Calculated properties

PBEsol gives InGa4AlSb6 in P3m1, no. 156 a bulk modulus B0 of 50 GPa.
r2SCAN gives AlSbO3 in R3m, no. 160 an atomic volume of 11.3 Å³/atom.
HSE12 predicts that FePtNi10 in C2/m, no. 12 has an atomic volume of 11.9 Å³/atom.
HSE06 gives zinc-blende ZnO (-2.4% uniaxial deformation along [110], cell otherwise fixed) a calculated VBM–CBM gap of 2.39 eV. As measured, unstrained ZnO (zinc blende, F-43m) has a band gap of 3.27 eV.
rVV10 predicts that Hf2TiSSe5 in Cm, no. 8 (at 3 GPa) has an average DOS within approximately ±0.2 eV of the Fermi level of 0.164 states/eV per atom.
PBEsol+DMFT predicts that Ca2RhCuGa in Imm2, no. 44 has a maximum long-time d-shell magnetic moment in the paramagnetic phase of 0.039 μB, a maximum equal-time d-shell moment of 1.031 μB and a mass enhancement m*/m of 1.028.
PBEsol gives SrIrRhS6 in P312, no. 149 a bulk modulus B0 of 75 GPa.
PBEsol gives A15 V3Ir (+3% uniaxial deformation along [001], cell otherwise fixed) a lowest zone-center optical phonon frequency (negative if imaginary) of 128.2 cm⁻¹.
r2SCAN gives Sr6SiGeO2 in Imm2, no. 44 (at 0.5 GPa) an atomic volume of 25.4 Å³/atom.
rVV10 gives 2H-WSe2 in P63/mmc an atomic volume of 21.4 Å³/atom. Experiment gives it a volume of 20.15 Å³/atom (diffraction).
r2SCAN predicts that ordered RuGe0.2Si0.8 in P4/mmm, no. 123 has a bulk resistivity at room temperature of 5.3 uOhm cm.
r2SCAN predicts that NbWAsP in Imm2, no. 44 has an electron-phonon coupling constant λ of 0.315 and an average distance an electron travels between collisions at 300 K of 8.151 nm.
PBEsol+D3(BJ) gives Li5PS in P4/mmm an electron band mass of 0.52 m_0.
r2SCAN gives SrPb2SnTe4 in P2/m, no. 10 (remark: without LO-TO splitting) a highest optical phonon frequency at Γ of 129 cm⁻¹.
BEEF-vdW predicts that Nb2VMo in Fm-3m, no. 225 (remark: without LO-TO splitting) has a highest optical phonon frequency at Γ of 250 cm⁻¹.
r2SCAN+D3(BJ) predicts that In2AlBP4 in I-42m has a static dielectric constant κ of 11.9.
HSE06 predicts that TaHfInC in P-6m2 (on the lattice of TaNbInC) has an average DOS within approximately ±0.2 eV of the Fermi level of 0.244 states/eV per atom.
EAM (force field) predicts that NiAuAg2 in R3m, no. 160 (remark: without LO-TO splitting) has a highest optical phonon frequency at Γ of 210 cm⁻¹.
r2SCAN predicts that Hf2GaP in Cmcm, no. 63 has an atomic volume of 18.2 Å³/atom.
rev-vdW-DF2 predicts that BaAsF in Cmcm, no. 63 has an atomic volume of 24.2 Å³/atom.
PBEsol predicts that LaZr3 in Cmmm, no. 65 has an atomic volume of 24.1 Å³/atom.
PBEsol gives K3Na3O2S in Cm, no. 8 (remark: doubtful) a static dielectric constant κ of 8.1.
HSE06 gives ordered Ba0.5Sr0.5Te in R-3m, no. 166 (under uniaxial strain of +3% in the [11-20] direction) a calculated VBM–CBM gap of 2.29 eV.
PET-MAD-S 1.6 (machine-learned potential) predicts that CaPtN in P4/mmm, no. 123 has an elastic stiffness c44 of 27.47 GPa, a ν (Hill average) of 0.288, a longitudinal sound velocity vl (polycrystalline) of 4.654 km s⁻¹, a S-wave velocity of the polycrystalline material of 2.539 km s⁻¹ and a θD from the mean sound velocity of 330.0 K.
GFN1-xTB (tight binding) predicts that GeSi2 in I41/amd (-1% uniaxial strain along [100]) has an energy relative to the unstrained structure of 0.810 meV atom⁻¹ and a stress along the uniaxial loading direction (positive for tension) of -1.132 GPa.
r2SCAN gives Zn3V2O8 in P-1, no. 2 (at 5 GPa) a maximum first-shell bond length around vanadium of 1.737 Å and a relative volume variation of -6.650 %.
PET-MAD-S 1.6 (machine-learned potential) gives AgZn2Ga in R3m (+2.25% shear strain between [1-100] and [11-20]) a lowest zone-center optical phonon frequency (negative if imaginary) of 53.56 cm⁻¹.
PBEsol gives Lu2NiZn in Fm-3m, no. 225 an atomic volume of 18.6 Å³/atom.
MACE-MPA-0 (machine-learned potential) gives Ta10VMo in I4/mmm an atomic volume of 17.7 Å³/atom.
r2SCAN gives Ti2RhPtGa2 in P-6m2, no. 187 (under biaxial strain of +2.4% in the (0001) plane) (remark: without LO-TO splitting) a highest optical phonon frequency at Γ of 305 cm⁻¹.
HSE06 predicts that Ca2AgY in P4mm has a calculated VBM–CBM gap of 0.00 eV.
HSE06 gives ordered Rb0.5K0.5F in R-3m, no. 166 a calculated smallest valence-to-conduction band gap at the same k-point of 7.822 eV.